According to r2SCAN, a (001)-oriented SrNd2Co2ThO8 surface in P4/mmm has an E_surf of 1.15 J/m2.
According to r²SCAN+U, La2WO6 in P212121 has a ΔEf of -3.25 eV per atom. As measured, La2WO6 (phase not stated) has a formation enthalpy of -2807 kJ/mol.
According to r²SCAN+rVV10, Sr4YBi2AlO12 in P21/c has an incompressibility of 142 GPa.
According to r2SCAN, AlNb3O6 in P6322 has a modulus of elasticity in shear of 132 GPa and an E of 319 GPa.
According to r2SCAN, SrCaTi2O6 in Cmcm has a ΔEf of -3.44 eV per atom.
According to a learned potential, on slabs that it relaxed and DFT didn't, Fe2RuHg in P42/mcm has an average surface energy of the equilibrium crystal shape from slabs relaxed with a machine-learned potential rather than DFT of 1.50 J/m2, a percentage area of the dominant form in the equilibrium habit, from slabs optimised with a machine-learned interatomic potential and not DFT of 52 %, a Wulff shape flatness (MLIP-relaxed slabs, no DFT relaxation) of 1, an equilibrium crystal shape (ECS) elongation from MLFF-relaxed slabs without DFT relaxation of 1.28 and an equilibrium morphology sphericity (slabs optimised by ML potential, not by DFT) of 0.91.
At the r²SCAN+U+rVV10 level, Cu3O4 in C2/m shows a total magnetic moment per atom of 0.00 μB/atom.
According to r2SCAN, Rh in Fm-3m has a calculated bandgap energy of 0.00 eV. Experiment gives it a band gap of 0 eV (a metal, no gap).
At the LDA level, pentatungsten trisilicide (W5Si3) in P4/nmm shows an incompressibility of 282 GPa.
At the r2SCAN level, TaMoN2 in C2/m shows a density of 10.86 g cm⁻³, an energy relative to competing phases of 84 meV atom⁻¹, an E_coh of 6.66 eV per atom and a N(EF) of 0.30 per eV per atom.
According to HSE06+D3, wurtzite cadmium selenide has a calculated bandgap energy of 1.64 eV. In experiments on it, the band gap is 1.7 eV (bulk).
At the r2SCAN level, K4Ba10CuNb15O50 in P2/m shows an incompressibility of 100 GPa.